First-principles data

tetragonal CuInSe₂ (copper indium diselenide) (P-4m2) by r²SCAN => average volume per atom 24.6 Å³ per atom; vs measured: CuInSe2 (I-42d): volume = 24.30 Å³/atom (293 K, diffraction)
tetragonal Ti₂As (P4/nmm) by r²SCAN => density of states within about 0.2 eV of the Fermi energy 0.712 states/eV per atom
trigonal ordered SiSe₀.₅S₁.₅ (P-3m1) by rVV10 => hole conductivity effective mass (directional harmonic mean) 0.568 m₀, Voigt–Reuss–Hill shear modulus 27.54 GPa, Young's modulus E in the Hill approximation 68.26 GPa, elastic stiffness constant C11 171.7 GPa, elastic stiffness constant C12 41.45 GPa, elastic stiffness constant C13 10.50 GPa
rhombohedral CsRb₂Au₃P₂ (R-3m) by PET-OMAD-S+D3(BJ) (machine-learned potential) => K_0 31 GPa
GaB3N2P2 (Imm2) by GFN1-xTB (tight binding) => conduction-band effective mass 1.59 m₀
AgV2Ga4 (I4/mmm) by PBEsol => formation energy per atom -0.08 eV atom⁻¹
stannite Cu₂CdSiTe₄ by HSE06 => average volume per atom 28.3 Å³ per atom
Ag3TlTiS4 (P-43m) by PBEsol => K_0 44 GPa